DFT results

formula	symmetry	case	theory	remark	result	experiment
Zn6S4SeTe	Cm	-	r2SCAN	-	computed maximum gap around the Fermi energy 1.491 eV; computed E_LUMO − E_HOMO 1.491 eV	-
rhombohedral In₂Al₅As₆Sb	R3m	Si-for-As substitution (site 3 of 6), Si doping level: 4.17%	HSE06	doubtful	computed maximum gap around the Fermi energy 0.647 eV	-
CdZn2S3	R3m	neutral S vacancy (next to 1 Cd and 3 Zn), 24-atom cell	HSE06	-	computed maximum gap around the Fermi energy 2.095 eV; computed E_LUMO − E_HOMO 2.095 eV	-
trigonal Hf₂Zr₂S₇Se	P3m1	-	DD-RSH-CAM	-	computed maximum gap around the Fermi energy 1.386 eV; computed E_LUMO − E_HOMO 1.386 eV	-
orthorhombic ordered In₀.₄Ga₀.₆N	Imm2	-	mBJ	-	computed maximum gap around the Fermi energy 1.655 eV; computed E_LUMO − E_HOMO 1.655 eV	In0.4Ga0.6N (alloy, P63mc): band gap 2.05 eV (film, optical transmission)
orthorhombic ordered ZnSe₀.₇₅Te₀.₂₅	Amm2	-	HSE06	-	computed maximum gap around the Fermi energy 1.791 eV; computed E_LUMO − E_HOMO 1.791 eV	-
In4Al2P5As	Cm	S substituting for P (site 3 of 5), 1 in 15	AK13	-	computed maximum gap around the Fermi energy 2.143 eV; computed E_LUMO − E_HOMO 0.000 eV	-
CaIn2TiO6	R3	neutral Ti vacancy, 40-atom cell	HSE06	-	computed maximum gap around the Fermi energy 2.220 eV; computed E_LUMO − E_HOMO 0.508 eV; net spin magnetization integrated over the cell 4 μ_B; maximum local spin moment 0.617 μ_B	-
trigonal GaBPSb	P3m1	neutral vacancy on the Sb sublattice, 36-site supercell	HSE06	-	computed maximum gap around the Fermi energy 0.389 eV; computed E_LUMO − E_HOMO 0.061 eV; net spin magnetization integrated over the cell 1 μ_B; maximum local spin moment 0.118 μ_B	-
monoclinic Cd₂SnSi₂O₈	C2/m	neutral O self-interstitial, 26-site supercell	HLE17	-	computed maximum gap around the Fermi energy 1.688 eV; computed E_LUMO − E_HOMO 1.688 eV	-
YVO4	I41/amd	Ir substituting for V, 25% Ir	PBEsol	doubtful	computed maximum gap around the Fermi energy 1.426 eV	undoped YVO4 (I41/amd): band gap 3.8 eV
tetragonal Ba₂CdH₆	I4/mmm	neutral Cd on the Ba site, 36-site supercell	evGW@r²SCAN	-	computed maximum gap around the Fermi energy 2.554 eV; computed E_LUMO − E_HOMO 2.554 eV	-